First-principles data

## scheelite-type NaIO4 in I41/a
HSE06, corrected for spin-orbit coupling results
ΔH_f: -0.54 eV/atom
experimental value: formation enthalpy = -429.3 kJ/mol (298.15 K)

## BaMnO3 in P63mc
SCAN results
ΔH_f: -2.68 eV/atom

## fayalite (Fe2SiO4)
MS2 results
ΔH_f: -1.82 eV/atom
experimental value: formation enthalpy = -1479.3 kJ/mol, or -2.1903 eV/atom (fayalite, 298 K)

## post-perovskite CaIrO3
DFT-r2SCAN results
ΔH_f: -1.90 eV/atom

## zinc molybdenum oxide (ZnMoO4) in P-1, triclinic
DFT (LDA) results
ΔH_f: -2.04 eV/atom
experimental value: formation enthalpy = -1139.7 kJ/mol

## pyrochlore Y2Ti2O7 in Fd-3m, cubic
vdW-DF2 results
ΔH_f: -3.70 eV/atom
experimental value: formation enthalpy = -3874 kJ/mol (298 K)

## spodumene (LiAlSi2O6)
HSEsol results
ΔH_f: -2.99 eV/atom
experimental value: formation enthalpy = -3046 kJ/mol (α-spodumene, 298 K)

## cesium vanadium oxide (CsVO3) in Pbcm, orthorhombic
DFT-r2SCAN results
ΔH_f: -2.52 eV/atom

## LuCd4O(BO3)3 in Cm, monoclinic
rVV10 results
ΔH_f: -2.17 eV/atom

## cesium lutetium sulfide (CsLu7S11) in Cmce, orthorhombic
revPBE+D3 results
ΔH_f: -2.09 eV/atom

## barium iridium oxide (BaIrO3) in Pm-3m, cubic
BEEF-vdW results
ΔH_f: -1.51 eV/atom

## D022 VNi3 in I4/mmm
PET-OMATPES (a learned potential that was trained on r2SCAN), at its own relaxed structure and not DFT's results
ΔH_f: -0.22 eV/atom

## orthorhombic SiP in Cmc21, orthorhombic
revPBE+D3 results
ΔH_f: -0.13 eV/atom
experimental value: formation enthalpy = -15 kcal/mol

## B31 NiSi
PET-OMATPES (a learned potential that was trained on r2SCAN), at its own relaxed structure and not DFT's results
ΔH_f: -0.47 eV/atom
experimental value: formation enthalpy = -85.9 kJ/mol

## bismuth magnesium vanadium oxide (BiMg2VO6) in Pnma, orthorhombic
HSE06+D3 results
ΔH_f: -2.35 eV/atom

## defect stannite HgIn2Te4
revTPSS results
ΔH_f: -0.25 eV/atom

## NaCl-type NaBr
DFT-r2SCAN results
ΔH_f: -1.81 eV/atom
experimental value: formation enthalpy = -361 kJ/mol, or -1.871 eV/atom (compiled standard enthalpy)

## Ni4B3 in Pnma
AM05 results
ΔH_f: -0.36 eV/atom
experimental value: formation enthalpy = -179.1 kJ/mol (orthorhombic, 298 K)

## spinel Fe2GeO4
r2SCAN+rVV10 results
ΔH_f: -1.59 eV/atom

## 1T-NiTe2
vdW-DF3-opt2 results
ΔH_f: -0.24 eV/atom
experimental value: formation enthalpy = -21 kcal/mol (298 K)

## cubanite (CuFe2S3)
HSE06+D3 results
remark: D3 may have made this false
ΔH_f: -0.69 eV/atom

## Rb4Ge(P2S6)2 in C2/c, monoclinic
BLYP results
ΔH_f: -0.69 eV/atom

## CsCl-type LaMg
DFT-r2SCAN results
ΔH_f: -0.12 eV/atom
experimental value: formation enthalpy = -24.3 kJ/mol, or -0.126 eV/atom (298 K)

## osmium selenide (OsSe2) in Pa-3, cubic
rev-vdW-DF2 results
ΔH_f: -0.19 eV/atom
experimental value: formation enthalpy = -120.1 kJ/mol, or -0.4149 eV/atom (298.15 K)